rhombohedral BaTiO3: calculated and measured properties

Lattice constant c: calculated: DFT-HSE06 6.984 Å; DFT-PBEsol 6.941 Å; DFT-PBE 7.097 Å; DFT-r2SCAN 6.982 Å; DFT (LDA) 6.871 Å | expt.: 6.957 Å (diffraction); 6.955 Å (diffraction); 6.954 Å (diffraction)
Highest zone-center phonon (calculated without LO-TO splitting): calculated: r²SCANh 552 cm⁻¹; RPBE 567.4 cm⁻¹; DFT-PBEsol 517 cm⁻¹; CHGNet 0.3.0+D3(BJ) (machine-learned potential) 536.4 cm⁻¹; PET-OMat-S+D3(BJ) (machine-learned potential) 528.5 cm⁻¹; r²SCAN+D3(BJ)-ATM 536.5 cm⁻¹; MACE-MPA-0 (machine-learned potential) 539.8 cm⁻¹; SevenNet-0 (machine-learned potential) 534.4 cm⁻¹; DFT-r2SCAN 541 cm⁻¹; DFT-HSE06 560 cm⁻¹; DFT (LDA) 511 cm⁻¹; PET-OMAD-S (machine-learned potential) 511.4 cm⁻¹; DFT-PBE 539.9 cm⁻¹ | expt.: 522 cm⁻¹ (single crystal, Raman scattering)
Bulk modulus: calculated: DFT-PBE 94.65 GPa; DFT-HSE06 108.5 GPa; DFT (LDA) 144 GPa; N12 109.8 GPa; DFT-PBEsol 124.1 GPa; PET-OMAD-S (machine-learned potential) 114.5 GPa; MACE-MPA-0 (machine-learned potential) 102.8 GPa; r²SCAN+rVV10 124 GPa; DFT-r2SCAN 115 GPa; SevenNet-l3i5 (machine-learned potential) 94.51 GPa | expt.: 124 GPa (rhombohedral perovskite, 175 K, high-pressure neutron powder diffraction)
Lattice constant a: calculated: DFT-HSE06 5.664 Å; DFT-PBEsol 5.649 Å; DFT-PBE 5.748 Å; DFT (LDA) 5.601 Å; DFT-r2SCAN 5.678 Å | expt.: 5.657 Å (diffraction)
Volume: calculated: PW91 13.37 Å³/atom; DFT (LDA) 12.39 Å³/atom; PET-OMAD-S (machine-learned potential) 12.78 Å³/atom; optB86b-vdW 12.91 Å³/atom; r²SCAN+U 13 Å³/atom; DFT-PBEsol 12.7 Å³/atom; TPSS 12.87 Å³/atom; HISS 12.75 Å³/atom; PET-MAD-S 1.6 (machine-learned potential) 13.04 Å³/atom; CHGNet 0.3.0 (machine-learned potential) 13.56 Å³/atom; revPBE 13.9 Å³/atom; SevenNet-0 (machine-learned potential) 13.54 Å³/atom; mBEEF 13.16 Å³/atom; DFT-HSE06 12.94 Å³/atom | expt.: 12.84 Å³/atom (diffraction); 12.84 Å³/atom (diffraction)
Polarization: calculated: DFT-r2SCAN 44 μC/cm² | expt.: 33 μC/cm² (spontaneous polarisation, rhombohedral perovskite, sample possibly not fully detwinned)